DFT results

Crystal, Space group, Case, Theory, Remark, Result, observed
MgZn₂S₃, "Cc, no. 9", shear strain of +5.4% between the [001] and [010] directions, DFT-LDA, -, avg. NN distance r_NN 2.313 Å; shortest Zn–neighbor distance in the first coordination shell 2.290 Å; distance from zinc to the furthest atom in its first coordination sphere 2.320 Å, -
Mg₃ZnS₄, "P6̄m2, no. 187", -, PBE+D4, -, cell volume per atom 20.4 Å3/atom, -
In₂AlAsSb₂, "P3m1, no. 156", -, r2SCAN+rVV10, -, cell volume per atom 30.7 Å3/atom, -
Ge₂SeTe, "P3m1, no. 156", -0.75% [112̄0] uniaxial strain, PET-OMat-S (machine-learned potential), -, cell volume per atom 26.1 Å3/atom, -
MnGeO₃, "R3c, no. 161", 7.5 GPa, DFT (PBEsol), not the ground state, largest local magnetic moment (spin contribution) 4.324 Bohr magnetons, "MnGeO3 (orthorhombic, Pbca) at ambient pressure: ordered moment 4.27 μB (for Mn, 1.1 K, Mn II site)"
Ni4SiGe3, Cm, -1.6% uniaxial strain along [100], r2SCAN meta-GGA, -, "near-Fermi-level density of states (DOS, window half-width ≈ 0.2 eV) 0.350 states/eV per atom", -
TiNbWC3, P3m1, -, r2SCAN meta-GGA, -, density ρ 9.425 g cm⁻³; avg. NN distance r_NN 2.187 Å; lattice constant a 3.104 Å; c lattice constant 7.615 Å; mean distance between the titanium site and the 6 closest atoms 2.184 Å, -
GdFe₄Al₈, "I4/mmm, no. 139", -1.6% (001) biaxial strain, DFT (PBEsol), -, cell volume per atom 13.9 Å3/atom, -
In₃TeSeS, "Cm, no. 8", 3 GPa, DFT-LDA, doubtful: the gap is so narrow that the bands may be inverted, conduction-band effective mass 0.08 m_e, -
GaBN₂, "P6̄m2, no. 187", -, rev-vdW-DF2, -, conduction-band effective mass 0.77 m_e, -
GeSi₂O₆, "C2, no. 5", -, SCAN, -, conduction-band effective mass 0.53 m_e, -
SrAg₂Hg, "Cmcm, no. 63", +2.4% [001] uniaxial strain, DFT (PBE), -, "near-Fermi-level density of states (DOS, window half-width ≈ 0.2 eV) 0.413 states/eV per atom; σ (uniaxial, tension positive) 0.615 GPa", -
InAlP₂, "P4̄m2, no. 115", +0.8% (001) biaxial strain, r2SCAN meta-GGA, -, calculated minimum direct energy gap 2.193 eV, "Al0.5In0.5P (alloy, F-43m): smallest direct gap 2.69 eV (film, 5 K)"
Ga₂PAs, "R3̄m, no. 166", -, r2SCAN meta-GGA, -, "near-Fermi-level density of states (DOS, window half-width ≈ 0.2 eV) 0.431 states/eV per atom; mean Fermi speed 8.385 10⁵ m/s", -
YLuF6, P2/m, -, DFT (PBE), -, Voigt–Reuss–Hill shear modulus 39.07 GPa; polycrystalline Young's modulus (Hill) 101.6 GPa; isotropic Poisson ratio (VRH) 0.300; longitudinal acoustic velocity (polycrystalline average) 5.063 km/s; transverse elastic wave velocity in the polycrystal 2.707 km/s, -
Cs₂Rb₄Mn₂O₅, "C2/m, no. 12", -, PBE+U, -, lattice constant a 7.373 Å; length of lattice vector b 12.48 Å; c lattice constant 7.308 Å; interaxial angle β in the conventional cell 91.20 °, -